DFT results

PBE0@PBE predicts that PbFCl-type CaFCl has a calculated smallest direct gap of 8.127 eV.

PBEsol gives K2Te (Fm-3m) a volume of 43.7 Å³/atom. Measurements on it find a volume of 45.15 Å³/atom (diffraction).

PBEsol gives ZrNbMoC2 (R3m) a lowest optical phonon at the zone centre (negative if imaginary) of 130.4 cm⁻¹, a resistivity from phonons at 300 K (in the basal plane) of 23.86 μΩ cm, a resistivity from phonons at 300 K (along c) of 24.73 μΩ cm, an electron-phonon coupling constant λ of 0.350 and an electrons' mean free path at 300 K of 7.741 nm.

PBEsol predicts that antifluorite Na2Se (pressurized to 3 GPa) has a lattice constant a of 6.552 Å, a density of 2.951 g/cm³, a mean distance to the nearest neighbour of 2.837 Å, a shortest distance from Se to its first shell of neighbours of 2.837 Å, a longest distance from Se to its first shell of neighbours of 2.837 Å and a change in volume of -9.021 %. In the lab, Na2Se (Fm-3m) at ambient pressure shows a density of 2.625 g/cm³ (283 K). In the lab, Na2Se (antifluorite, Fm-3m) at ambient pressure shows a = 6.823 Å.

PBEsol gives ZrSiC2 (P3m1) an elastic Debye temperature of 481.5 K.

PET-OMAD-S (machine-learned potential) predicts that zircon-type LuVO4 (I41/amd) has a shear modulus (Hill average) of 48.62 GPa, a Young's modulus (Hill average) of 127.3 GPa, an elastic constant C11 of 194.9 GPa, an elastic constant C12 of 61.35 GPa, an elastic constant C13 of 60.30 GPa and an elastic constant C33 of 256.6 GPa.

PBEsol predicts that AlB2-type VB2 (pressurized to 15 GPa) has a density of states within about 0.2 eV of the Fermi level of 0.365 states/eV per atom, a mean Fermi velocity of 5.364 10⁵ m/s, a shear modulus (Hill average) of 289.9 GPa, a Young's modulus (Hill average) of 684.6 GPa, an elastic constant C11 of 807.9 GPa and an elastic constant C12 of 158.1 GPa. In experiments on VB2 (P6/mmm) at ambient pressure, the Young's modulus is 510 GPa.

PBE0@PBE gives rhombohedral AlF3 (+3% biaxial (0001) strain at constant perpendicular cell length) a calculated band gap of 10.73 eV. When unstrained AlF3 (R-3c) is measured, the band gap is 11.0 eV (approximate value).

WC predicts that CdZnTe2 (P-4m2) has a hole mass (harmonic mean over directions) of 0.153 m_e.

r2SCAN predicts that Ta2Mo3 (R-3m) has a resistivity times mean free path, ρλ (in the basal plane) of 9.188 10⁻¹⁶ Ω m², a resistivity times mean free path, ρλ (along c) of 11.27 10⁻¹⁶ Ω m², a Poisson's ratio (Hill average) of 0.317, a longitudinal speed of sound in a polycrystal of 5.421 km/s, a transverse speed of sound in a polycrystal of 2.808 km/s and an elastic Debye temperature of 367.7 K.

PET-MAD-S 1.6 (machine-learned potential) predicts that Mo2RhPt (P4mm) has an elastic constant C11 of 403.5 GPa, an elastic constant C12 of 112.1 GPa, an elastic constant C13 of 177.0 GPa, an elastic constant C33 of 379.9 GPa and an elastic constant C44 of -0.46 GPa.

r2SCAN predicts that RbO3Br (R3m) (-1% biaxial strain in the (0001) plane) has a volume of 17.7 Å³/atom.

PBEsol gives cubic LuH2 a density of 9.643 g/cm³, a mean distance to the nearest neighbour of 2.147 Å, a lattice constant a of 4.958 Å and a mean distance from the Lu site to its 8 nearest neighbours of 2.147 Å. Experimentally, it has a density of 9.22 g/cm³ (fluorite) and a = 5.033 Å (cubic fluorite-type, powder).

PBEsol predicts that SrZn5 (P6/mmm) has a density of states within about 0.2 eV of the Fermi level of 0.374 states/eV per atom, a Drude plasma energy (mean over directions) of 6.007 eV, a Drude plasma energy (in the basal plane) of 5.646 eV, a Drude plasma energy (along c) of 6.671 eV, a resistivity times mean free path, ρλ (mean over directions) of 12.24 10⁻¹⁶ Ω m² and a resistivity times mean free path, ρλ (in the basal plane) of 13.15 10⁻¹⁶ Ω m².

PET-OMAD-S (machine-learned potential) predicts that rock-salt PbSe (Fm-3m) (at 6 GPa) has a longitudinal speed of sound in a polycrystal of 3.467 km/s, a transverse speed of sound in a polycrystal of 1.659 km/s and an elastic Debye temperature of 188.1 K. Experiment gives PbSe (Fm-3m) at ambient pressure a longitudinal speed of sound of 3200 m/s (300 K, ultrasonic pulse-echo) and a transverse speed of sound of 1750 m/s (300 K, ultrasonic pulse-echo). Experiment gives PbSe (rock-salt, Fm-3m) at ambient pressure a Debye temperature of 141 K.

GLLB-SC predicts that rock-salt BaO (Fm-3m) has a calculated band gap of 4.43 eV. Experimentally, it has a band gap of 4.0 eV (rocksalt).